First-principles data

ordered ScIn0.5Ga0.5O3 [P-3m1] ((0001)-plane biaxial strain: +0.8%) was studied in rev-vdW-DF2, where its electron effective mass equals 0.29 m_e.
indium [I4/mmm] ((001)-plane biaxial strain: +2.4%) was studied in PBE+D3(BJ), where its volume equals 27 Å³/atom. Measurements on unstrained In (I4/mmm) find a volume of 26.02 Å³/atom (diffraction).
Within HSE06, spinel MgRh2O4 is found to have a calculated band gap of 3.1 eV.
Within SCAN, La2CoHfO6 [P4/mmm] (remark: doubtful) is found to have a largest spin moment on one atom of 0.982 μB.
PtZnSi2 [P-3m1] was studied in PBE, where its volume equals 17 Å³/atom.
Within PBE+D3(BJ), Ti2CO2 [I-4m2] (+1.2% biaxial strain in the (110) plane) is found to have a lattice constant a of 3.278 Å, a lattice constant c of 11.85 Å, a density of 3.647 g/cm³, a mean distance to the nearest neighbour of 1.881 Å, a shortest distance from Ti to its first shell of neighbours of 1.841 Å and a longest distance from Ti to its first shell of neighbours of 2.042 Å.
zinc-blende mercury selenide [F-43m] was studied in SCAN, where its bulk modulus equals 51 GPa. When it is measured, the bulk modulus is 50 GPa (zincblende).
ordered Hf0.4Zr0.6C [R-3m] ((10-10)-plane biaxial strain: +0.5%) was studied in PBE, where its calculated band gap equals 0.0 eV.
litharge (lead(II) oxide) was studied in rev-vdW-DF2, where its shear modulus (Hill average) equals 11.54 GPa, its Young's modulus (Hill average) equals 30.43 GPa and its Poisson's ratio (Hill average) equals 0.318.
Zr3GeO8 [I-42m] ((001)-plane biaxial strain: +1.6%) was studied in HSE06@PBE, where its calculated band gap equals 5.9 eV.
SrTiN2 [P4/nmm] (at 20 GPa) was studied in MACE-MPA-0+D3(BJ) (machine-learned potential), where its volume equals 13 Å³/atom.
CoIrSi2 [P4/mmm] was studied in PBEsol, where its density of states within about 0.2 eV of the Fermi level equals 0.703 states/eV per atom and its mean Fermi velocity equals 3.485 10⁵ m/s.
ordered W0.5Mo0.5Al5 [P312] (at p = 8 GPa) was studied in PBE, where its lattice constant a equals 4.812 Å, its lattice constant c equals 8.730 Å, its density equals 5.213 g/cm³, its mean distance to the nearest neighbour equals 2.704 Å, its shortest distance from W to its first shell of neighbours equals 2.708 Å and its longest distance from W to its first shell of neighbours equals 2.778 Å.
BAlP2 [P3m1] was studied in PBEsol (remark: doubtful), where its mean electronic relative permittivity equals 10.17.
Within HSE06, Al2PSb [R3m] (at 2 GPa) is found to have a calculated smallest direct gap of 1.131 eV.
CuZn [P4/mmm] was studied in PBE+D3(BJ) (remark: doubtful: it includes the strain energy of another functional's geometry), where its energy relative to the CuPt type structure equals -32.86 meV/atom.
Within PBEsol, K2TaBiO6 [Fm-3m] is found to have a density of 6.934 g/cm³, a mean distance to the nearest neighbour of 2.169 Å, a lattice constant a of 8.145 Å and a mean distance from the Bi site to its 6 nearest neighbours of 2.096 Å.
Within rev-vdW-DF2, Sn4PtTe10 [P-3m1] (at p = 4 GPa) is found to have a change in volume of -6.332 %.
Within PBE, FeGa2Te4 [P-42m] is found to have a largest spin moment on one atom of 3.094 μB.
Within MACE-MPA-0 (machine-learned potential), Fe12Pt3Pd [I4/mmm] (+2% uniaxial deformation along [001], cell otherwise fixed) is found to have an energy relative to the unstrained cell of 3.011 meV/atom and a uniaxial stress, positive in tension of 3.784 GPa.
A sheet of Al2SeS (+1% biaxial strain in its plane) was studied in r2SCAN, where its energy relative to the unstrained cell equals 1.582 meV/atom and its mean in-plane stress, positive in tension equals 1.057 N/m.
Within LDA, Ge2InGaTe5 [P3m1] ((0001)-plane biaxial strain: +2%) (remark: doubtful: the k-mesh, or the interpolation on it, may be too coarse) is found to have a density of states within about 0.2 eV of the Fermi level of 0.374 states/eV per atom.
MgRhGe3 [I4mm] (on the lattice of LaRhGe3) was studied in PBEsol, where its calculated band gap equals 0.0 eV.
Zn2V3O8 [P31c] was studied in r2SCAN, where its magnetic moment equals 0.2 μB/atom.